formula & symmetry & case & functional & result & lab value \\
\hline
La$_{3}$CuO$_{2}$S$_{3}$ & Pnma & at the r2SCAN geometry & r²SCAN with spin-orbit coupling & theoretical VBM–CBM gap 1.23 eV & - \\
O'3-NaNiO$_{2}$ & C2/m & - & vdW-DF-cx & volume per atom 9.9 Å3/atom & volume 9.98 Å³/atom (diffraction) \\
rock-salt YbS & - & - & LDA & ΔE$_{f}$ -2.31 eV atom⁻¹ & formation enthalpy -97.9 kcal/mol (298 K) \\
CsSCN & Pnma & - & r²SCAN+D3 & length of lattice vector a 7.958 Å; unit cell dimension b 6.231 Å; unit cell dimension c 8.368 Å & a = 7.978, b = 6.332, c = 8.332 Å (diffraction, on the paper's own axes) \\
FeB-type HfSi & Pnma & - & r²SCAN+D3 & ΔE$_{f}$ -0.91 eV atom⁻¹ & formation enthalpy -142 kJ/mol (298 K) \\
inverse spinel CoGa$_{2}$O$_{4}$ & Imma & - & rVV10 & volume per atom 10.8 Å3/atom & - \\
2H-MoSe2 & P63/mmc & - & revTPSS, Reuss's bound, as under hydrostatic pressure & bulk modulus B 14 GPa & bulk modulus 45.7 GPa \\
mixed-valence perovskite CsAuI$_{3}$ & - & - & SCAN & volume per atom 41.7 Å3/atom & volume 41.49 Å³/atom (297 K, diffraction) \\